Relaxed structures from a DFT study of interstitial Al in GeO2 (P42/mnm)

They can include metastable forms, forms that only their symmetry keeps from distorting, and reference structures, such as a clean host or a free molecule. Many lattices were held, and may come from another functional.

A supercell with the defect (1 Al, 24 Ge and 48 O atoms, charge +3), relaxed in r2SCAN:
73
Lattice="-8.8416 0 0 0 -8.8416 0 -4.4208 -4.4208 8.6625" pbc="T T T"
Ge -0.042 -8.833 0
O -7.516 -7.502 0
O -3.094 -7.482 0
O -5.703 -5.908 0
O -1.404 -5.834 0
Al -6.631 -4.421 0
Ge -4.103 -4.418 0
Ge -0.317 -4.424 0
O -3.017 -3.007 0
O -7.559 -2.934 0
O -1.327 -1.36 0
O -5.747 -1.34 0
Ge -4.378 -0.009 0
O -7.871 -5.151 1.3
O -5.392 -3.69 1.3
O -5.274 -8.047 1.457
O -0.883 -8.005 1.454
Ge -6.611 -6.794 1.479
Ge -2.21 -6.697 1.475
O -3.507 -5.283 1.473
O -0.914 -3.559 1.473
Ge -2.21 -2.144 1.475
Ge -6.652 -2.048 1.479
O -7.988 -0.795 1.457
O -3.538 -0.837 1.454
O -10.183 -10.204 2.911
O -5.72 -10.204 2.902
Ge -8.871 -8.842 2.92
Ge -4.392 -8.842 2.92
O -7.542 -7.479 2.902
O -3.079 -7.48 2.911
O -10.128 -5.8 2.862
O -5.778 -5.815 2.857
Ge -8.818 -4.391 2.887
Ge -4.445 -4.45 2.886
O -7.484 -3.027 2.858
O -3.135 -3.042 2.862
Ge -6.616 -11.037 4.336
O -7.967 -9.689 4.343
O -5.295 -7.993 4.343
Ge -11.037 -6.616 4.327
Ge -6.646 -6.646 4.336
O -7.949 -5.256 4.301
O -3.546 -5.269 4.319
O -9.716 -3.573 4.32
O -5.313 -3.586 4.301
Ge -2.226 -2.226 4.326
O -3.528 -9.676 4.362
O -9.734 -8.007 4.362
Ge -8.812 -4.421 5.742
Ge -4.45 -4.421 5.742
O -10.199 -10.236 5.805
O -5.706 -10.221 5.801
Ge -8.865 -8.871 5.776
Ge -4.397 -8.813 5.776
O -7.555 -7.463 5.801
O -3.063 -7.448 5.805
O -10.141 -5.783 5.76
O -5.763 -5.783 5.752
O -7.5 -3.059 5.752
O -3.121 -3.058 5.76
O -9.695 -12.468 7.206
O -5.304 -12.426 7.209
Ge -11.031 -11.214 7.183
Ge -6.631 -11.118 7.187
O -7.928 -9.703 7.189
O -5.334 -7.98 7.189
Ge -6.631 -6.566 7.187
Ge -11.072 -6.468 7.183
O -7.958 -5.258 7.209
O -12.409 -5.216 7.206
O -12.291 -9.572 7.362
O -9.812 -8.112 7.363

A supercell with the defect (1 Al, 64 Ge and 128 O atoms, charge +3), relaxed in r2SCAN:
193
Lattice="-8.8416 -8.8416 0 8.8416 -8.8416 0 0 -8.8416 11.55" pbc="T T T"
O -1.383 -14.689 0
Ge -0.326 -13.269 0
Al 2.21 -13.262 0
O -3.039 -11.922 0
O 1.283 -11.778 0
O 5.802 -11.835 0
O -5.766 -10.201 0
O -1.335 -10.199 0
O 3.082 -10.169 0
Ge -4.399 -8.88 0
Ge -0.023 -8.803 0
Ge 4.437 -8.813 0
O -7.503 -7.514 0
O -3.087 -7.484 0
O 1.344 -7.482 0
O 5.765 -7.492 0
O -5.705 -5.905 0
O -1.383 -5.76 0
O 3.073 -5.778 0
Ge -4.096 -4.413 0
Ge -0.001 -4.412 0
Ge 4.42 -4.429 0
O 1.346 -3.063 0
O -1.345 -1.349 0
Ge -0.018 -0.029 0
O 0.978 -13.999 1.298
O 3.442 -12.526 1.298
O -0.869 -16.838 1.444
O -3.544 -14.123 1.445
O -5.269 -12.407 1.44
Ge -6.628 -11.062 1.445
O -7.979 -9.695 1.45
O -3.552 -9.698 1.449
O 5.289 -9.686 1.444
O -0.87 -7.985 1.449
O 3.557 -7.988 1.45
Ge 2.206 -6.62 1.445
O 0.847 -5.276 1.44
O -0.878 -3.56 1.445
Ge 2.233 -15.642 1.48
Ge -2.239 -15.509 1.47
O -0.89 -12.399 1.475
Ge -2.236 -11.02 1.456
Ge 6.659 -11.015 1.47
Ge 2.187 -10.883 1.48
O 0.845 -9.643 1.45
O -5.267 -8.04 1.45
Ge -2.186 -6.663 1.456
O -3.532 -5.284 1.475
Ge -0.016 -17.702 2.896
O -3.063 -16.324 2.908
O 1.314 -16.322 2.9
O -1.293 -14.623 2.856
O 3.058 -14.642 2.856
Ge -4.418 -13.262 2.887
Ge 4.397 -13.285 2.903
Ge 0.022 -13.239 2.904
O -7.494 -11.911 2.885
O -3.072 -11.899 2.891
O 1.362 -11.882 2.857
O 5.713 -11.901 2.856
O -5.763 -10.203 2.888
O -1.343 -10.19 2.889
O 3.106 -10.203 2.9
O 7.483 -10.2 2.909
Ge -4.407 -8.866 2.915
Ge -0.014 -8.816 2.915
Ge 4.436 -8.822 2.895
O -3.079 -7.493 2.889
O 1.341 -7.48 2.888
O -1.35 -5.784 2.892
O 3.072 -5.772 2.885
Ge -0.004 -4.421 2.887
O 0.864 -18.54 4.328
O -0.861 -16.826 4.33
O 3.554 -16.828 4.329
Ge -2.189 -15.458 4.339
O -3.542 -14.116 4.322
O 0.884 -14.102 4.317
O 5.27 -14.123 4.327
O -5.282 -12.412 4.332
O -0.85 -12.401 4.327
O 3.536 -12.422 4.317
O 7.962 -12.409 4.322
Ge -6.628 -11.058 4.327
Ge -2.207 -11.052 4.336
Ge 6.608 -11.066 4.339
O -3.553 -9.7 4.347
O 0.865 -9.697 4.329
O 5.281 -9.699 4.33
O -0.868 -7.983 4.347
O 3.555 -7.984 4.328
Ge -2.215 -6.631 4.336
Ge 2.207 -6.625 4.327
O 0.86 -5.271 4.332
Ge 2.213 -15.474 4.351
Ge 2.207 -11.051 4.351
O 1.344 -20.75 5.772
O -1.35 -19.046 5.771
Ge -0.001 -17.691 5.767
Ge 4.42 -17.676 5.783
O -3.072 -16.32 5.771
O 1.344 -16.324 5.776
O 5.77 -16.32 5.779
O -5.766 -14.616 5.772
O -1.342 -14.607 5.775
O 3.076 -14.616 5.779
Ge -4.42 -13.269 5.766
Ge -0.001 -13.256 5.784
Ge 4.421 -13.269 5.784
O -3.079 -11.918 5.775
O 1.344 -11.908 5.778
O 5.762 -11.918 5.776
O -5.766 -10.2 5.774
O -1.35 -10.205 5.779
O 3.076 -10.2 5.777
Ge -0.001 -8.849 5.783
Ge 4.42 -8.834 5.768
O 1.344 -7.483 5.774
O -1.343 -5.765 5.775
Ge -0.001 -4.414 5.766
O -0.85 -21.243 7.223
Ge -2.207 -19.894 7.214
Ge 2.207 -19.893 7.199
O -3.554 -18.541 7.204
O 0.866 -18.539 7.221
O -5.287 -16.828 7.221
O -0.868 -16.825 7.204
O 3.555 -16.826 7.222
Ge -6.629 -15.474 7.199
Ge -2.215 -15.473 7.214
Ge 2.207 -15.467 7.224
Ge 6.653 -15.458 7.211
O -7.958 -14.102 7.233
O -3.571 -14.124 7.223
O 0.86 -14.113 7.218
O 5.3 -14.116 7.228
O -5.306 -12.423 7.233
O -0.88 -12.409 7.228
O 3.56 -12.412 7.218
Ge -2.233 -11.066 7.211
Ge 2.213 -11.058 7.224
O -3.561 -9.699 7.22
O 0.864 -9.699 7.222
O -0.861 -7.984 7.22
Ge 0.022 -22.081 8.647
Ge -4.408 -17.708 8.635
Ge -0.014 -17.658 8.635
O 5.779 -16.324 8.642
Ge -4.444 -13.286 8.647
O -1.359 -10.2 8.642
O -3.072 -20.741 8.659
O 1.362 -20.724 8.694
O -1.343 -19.031 8.662
O 3.106 -19.045 8.651
Ge 4.436 -17.664 8.655
O -7.528 -16.322 8.65
O -3.079 -16.335 8.662
O 1.341 -16.322 8.662
O -5.784 -14.642 8.694
O -1.35 -14.625 8.659
O 3.072 -14.614 8.666
O 7.548 -14.623 8.695
Ge -0.004 -13.262 8.663
Ge 4.423 -13.262 8.663
O -3.129 -11.901 8.694
O 1.348 -11.911 8.666
O 3.078 -10.203 8.662
Ge -0.016 -8.86 8.655
O -0.89 -21.24 10.075
Ge -2.236 -19.861 10.095
Ge 2.187 -19.724 10.07
O -3.552 -18.54 10.101
O 0.845 -18.485 10.1
O 5.289 -18.528 10.106
O -5.267 -16.881 10.1
O -0.869 -16.827 10.101
O 3.557 -16.829 10.1
O 7.973 -16.838 10.106
Ge -6.609 -15.642 10.07
Ge -2.186 -15.505 10.095
Ge 2.206 -15.462 10.105
Ge 6.603 -15.509 10.081
O -3.532 -14.126 10.075
O 0.847 -14.118 10.11
O 5.297 -14.123 10.105
O -0.878 -12.402 10.105
O 3.573 -12.406 10.11
Ge 2.214 -11.062 10.105
Ge -2.183 -11.016 10.081
O 0.863 -9.695 10.101
O 0.978 -22.84 10.253
O 3.441 -21.368 10.253

A supercell with the defect (1 Al, 24 Ge and 48 O atoms, charge +3), relaxed in HSE06:
73
Lattice="-8.834 0 0 0 -8.834 0 -4.417 -4.417 8.6365" pbc="T T T"
Ge -0.045 -8.824 0
O -7.508 -7.494 0
O -3.089 -7.476 0
O -5.702 -5.901 0
O -1.406 -5.827 0
Al -6.627 -4.417 0
Ge -4.103 -4.411 0
Ge -0.317 -4.422 0.001
O -3.014 -3.007 0
O -7.552 -2.932 0
O -1.331 -1.357 0
O -5.746 -1.339 0
Ge -4.375 -0.009 0
O -7.869 -5.147 1.296
O -5.385 -3.686 1.297
O -3.539 -0.837 1.45
O -5.27 -8.039 1.453
O -0.881 -7.997 1.45
Ge -6.605 -6.788 1.475
Ge -2.21 -6.691 1.472
O -3.509 -5.277 1.467
O -0.911 -3.556 1.468
Ge -2.21 -2.142 1.472
Ge -6.649 -2.046 1.475
O -7.984 -0.794 1.452
O -5.777 -5.81 2.849
O -7.477 -3.024 2.849
O -10.179 -10.194 2.902
O -5.72 -10.195 2.893
Ge -8.864 -8.833 2.912
Ge -4.389 -8.834 2.912
O -7.533 -7.473 2.893
O -3.075 -7.473 2.902
O -10.124 -5.794 2.854
Ge -8.812 -4.386 2.878
Ge -4.442 -4.447 2.878
O -3.13 -3.039 2.854
Ge -6.612 -11.027 4.323
O -7.964 -9.681 4.33
O -5.289 -7.986 4.331
Ge -11.029 -6.61 4.314
Ge -6.642 -6.64 4.323
O -7.947 -5.251 4.287
O -3.548 -5.265 4.307
O -9.707 -3.569 4.307
O -5.307 -3.583 4.287
Ge -2.225 -2.223 4.314
O -3.53 -9.668 4.35
O -9.723 -7.999 4.35
O -10.137 -5.777 5.745
O -5.762 -5.777 5.735
Ge -8.807 -4.417 5.725
Ge -4.447 -4.416 5.725
O -7.492 -3.056 5.735
O -3.117 -3.056 5.744
O -10.194 -10.227 5.788
O -5.707 -10.211 5.784
Ge -8.859 -8.864 5.759
Ge -4.395 -8.804 5.759
O -7.547 -7.457 5.783
O -3.06 -7.441 5.789
O -9.687 -12.456 7.185
O -5.298 -12.414 7.187
Ge -11.022 -11.205 7.162
Ge -6.627 -11.108 7.165
O -7.926 -9.694 7.17
O -5.328 -7.973 7.17
Ge -6.627 -6.559 7.165
Ge -11.066 -6.462 7.162
O -7.955 -5.254 7.187
O -12.401 -5.211 7.185
O -12.286 -9.565 7.34
O -9.802 -8.103 7.341

A supercell with the defect (1 Al, 24 Ge and 48 O atoms, charge +3), relaxed in PBEsol:
73
Lattice="-8.8986 0 0 0 -8.8986 0 -4.4493 -4.4493 8.7285" pbc="T T T"
Ge -0.043 -8.892 0
O -7.566 -7.548 0.001
O -3.116 -7.523 0
O -5.734 -5.945 0
O -1.414 -5.874 0
Ge -4.129 -4.451 0
Al -6.675 -4.449 0
Ge -0.323 -4.447 0.001
O -7.617 -2.953 0
O -3.038 -3.024 0
O -5.785 -1.35 0
O -1.336 -1.375 0
Ge -4.409 -0.006 0.001
O -7.919 -5.183 1.309
O -5.432 -3.714 1.31
O -5.311 -8.1 1.469
O -0.889 -8.062 1.465
Ge -6.658 -6.836 1.491
Ge -2.224 -6.742 1.488
O -3.529 -5.313 1.488
O -0.923 -3.585 1.488
Ge -2.228 -2.157 1.488
Ge -6.692 -2.063 1.491
O -8.04 -0.798 1.468
O -3.563 -0.837 1.465
O -10.25 -10.274 2.934
O -5.756 -10.273 2.926
Ge -8.929 -8.9 2.943
Ge -4.422 -8.897 2.944
O -7.594 -7.525 2.926
O -3.1 -7.523 2.934
O -5.82 -5.854 2.88
O -10.191 -5.842 2.883
Ge -4.478 -4.477 2.908
Ge -8.872 -4.421 2.908
O -3.16 -3.056 2.883
O -7.531 -3.043 2.881
O -8.001 -5.286 4.335
O -5.351 -3.613 4.335
Ge -6.659 -11.106 4.37
O -8.02 -9.748 4.378
O -3.551 -9.735 4.395
O -9.799 -8.061 4.394
O -5.33 -8.048 4.378
Ge -11.109 -6.657 4.359
Ge -6.691 -6.691 4.37
O -3.572 -5.3 4.351
O -9.78 -3.599 4.351
Ge -2.242 -2.242 4.36
O -10.269 -10.304 5.848
O -5.742 -10.292 5.846
Ge -8.928 -8.927 5.821
Ge -4.423 -8.871 5.821
O -7.609 -7.505 5.846
O -3.082 -7.493 5.849
O -10.206 -5.823 5.804
O -5.801 -5.824 5.796
Ge -4.48 -4.451 5.786
Ge -8.872 -4.447 5.786
O -7.55 -3.074 5.796
O -3.145 -3.075 5.804
Ge -11.108 -11.284 7.239
Ge -6.674 -11.191 7.242
O -7.978 -9.762 7.241
O -5.372 -8.034 7.241
Ge -6.677 -6.606 7.242
Ge -11.142 -6.512 7.238
O -9.76 -12.549 7.261
O -5.339 -12.511 7.264
O -8.012 -5.286 7.264
O -12.489 -5.247 7.261
O -12.368 -9.633 7.419
O -9.881 -8.164 7.42
